With HSE06@PBE, we obtain for 2H-stannic sulfide in P-3m1 a theoretical VBM–CBM gap of 2.05 eV. When it is measured, the band gap is 2.31 eV.
With GW (G0W0 from PBE), we obtain for cubic cadmium(II) telluride in F-43m (+3% isotropic strain within the (111) plane) a theoretical VBM–CBM gap of 1.08 eV. In experiments on unstrained CdTe (F-43m), the band gap is 1.51 eV (single crystal, 300 K, optical absorption).
With PBE0@PBE, we obtain for Sn3S2Se4 in C2/m ((100) in-plane biaxial strain of +1.5%, no out-of-plane cell relaxation) a theoretical VBM–CBM gap of 1.88 eV.
With r2SCAN+rVV10, we obtain for Ti3ZrNb2N6 in P3m1 (same cell size and shape as Hf3ZrNb2N6) a theoretical VBM–CBM gap of 0.00 eV.
Calculations on lithium chloride in Fm-3m (at a pressure of 3 GPa) with DFT-LDA yield a theoretical VBM–CBM gap of 6.53 eV. Measurements on LiCl (NaCl structure, Fm-3m) at ambient pressure find a band gap of 9.4 eV.
With GGA-PBE, we obtain for Co2Ni3Si10 in I4/mmm (-1.5% isotropic strain within the (001) plane) a theoretical VBM–CBM gap of 0.00 eV.
With DFT-LDA, we obtain for moly disilicide in Fm-3m a theoretical VBM–CBM gap of 0.00 eV.
Calculations on a two-dimensional structure of Mn2VSbTe5 (+1% equibiaxial in-plane strain) with GGA-PBEsol yield a theoretical VBM–CBM gap of 0.00 eV.
Calculations on ordered Hf0.5Zr0.5O2 in Pmmn ([010] axis strained uniaxially by +1%) with HSE06@PBE yield a theoretical VBM–CBM gap of 6.17 eV.
Calculations on Ba2Cu3O4Cl2 in I4/mmm (+1.5% shear strain between [001] and [100]) with GGA-PBEsol yield a theoretical VBM–CBM gap of 0.00 eV.
Calculations on tungsten(VI) sulfide in P-421m (at a pressure of 0.5 GPa) with HSE06 hybrid DFT yield a theoretical VBM–CBM gap of 1.24 eV.
Calculations on LuYAl2O6 in P4/mmm with HSE06@PBE yield a theoretical VBM–CBM gap of 4.79 eV.
Calculations on Ga6AlN7 in C2/m with DFT-LDA yield a theoretical VBM–CBM gap of 0.59 eV.
With WC, we obtain for CuPt-ordered In0.5Al0.5P in R3m a theoretical VBM–CBM gap of 1.26 eV. Experiment gives In0.5Al0.5P (zincblende random alloy, F-43m) a smallest direct gap of 2.6 eV (film, low-temperature optical absorption).
Calculations on PbTa2O6 in Pnma (-0.8% uniaxial strain along [001]) with GGA-PBEsol yield a theoretical VBM–CBM gap of 2.51 eV.
With HSE06@PBE, we obtain for Rb2O6IBr in R3m (+1% isotropic strain within the (10-10) plane) a theoretical VBM–CBM gap of 4.67 eV.
With r2SCANh, we obtain for ScZnInO4 in R3m (+2% isotropic strain within the (0001) plane) a theoretical VBM–CBM gap of 3.11 eV.
With HSE06@PBE, we obtain for ordered Ge0.5Si0.5O2 in C2 ([001] axis strained uniaxially by -1.5%) a theoretical VBM–CBM gap of 6.21 eV.
Calculations on Hg4Se3S in P-43m (+2.4% biaxial strain in the (001) plane) with GGA-PBEsol yield a theoretical VBM–CBM gap of 0.00 eV.
With r2SCAN meta-GGA, we obtain for Te6O11Br2 in Cmcm (+3% shear strain between [001] and [010]) a theoretical VBM–CBM gap of 3.02 eV.
Calculations on Al8C3Sn3 in C2/m (at a pressure of 7.5 GPa) with DFT-LDA yield a theoretical VBM–CBM gap of 0.00 eV.
Calculations on Ge3Sn2SiN8 in Pm with HSE06@PBE yield a theoretical VBM–CBM gap of 2.82 eV.
With GGA-PBE, we obtain for SiWO5 in I4mm (at a pressure of 9 GPa) a theoretical VBM–CBM gap of 1.76 eV.
With r2SCAN+rVV10, we obtain for LaNi2Ge2 in I4/mmm (same cell size and shape as LaNi2P2) a theoretical VBM–CBM gap of 0.00 eV. Measurements on unstrained LaNi2Ge2 (I4/mmm) find a band gap of 0 eV (a metal, no gap).
With GGA-PBE, we obtain for MoB2 in P63/mmc (+2.25% uniaxial strain along [1-100]) a theoretical VBM–CBM gap of 0.00 eV. When unstrained MoB2 (phase not stated) is measured, the band gap is 0 eV (a metal, no gap).
Calculations on CaZrAg2Pb2 in P-62m (at a pressure of 6 GPa) with PBE0 yield a theoretical VBM–CBM gap of 0.00 eV.
Calculations on Hf3Si4C3Ge4 in R3m with r2SCAN+rVV10 yield a theoretical VBM–CBM gap of 0.00 eV.
Calculations on MgAg2SiS4 in I-4 ((001) in-plane biaxial strain of +4.5%, no out-of-plane cell relaxation) with HSE06@PBE yield a theoretical VBM–CBM gap of 2.63 eV.
Calculations on LiSnS3 in P4mm with r2SCAN meta-GGA yield a theoretical VBM–CBM gap of 0.00 eV.
Calculations on ordered Si0.25Ge0.75 in P-4m2 with HSE06 hybrid DFT yield a theoretical VBM–CBM gap of 0.94 eV.
Calculations on ordered In0.75Ga0.25Se in Cmmm (same cell size and shape as In3GaTe4) with GGA-PBE yield a theoretical VBM–CBM gap of 0.00 eV.
With GGA-PBEsol, we obtain for GaAlO3 in R-3c a theoretical VBM–CBM gap of 2.99 eV. In the lab, GaAlO3 (alloy, R-3c) shows a band gap of 6.45 eV (film, XPS energy-loss onset).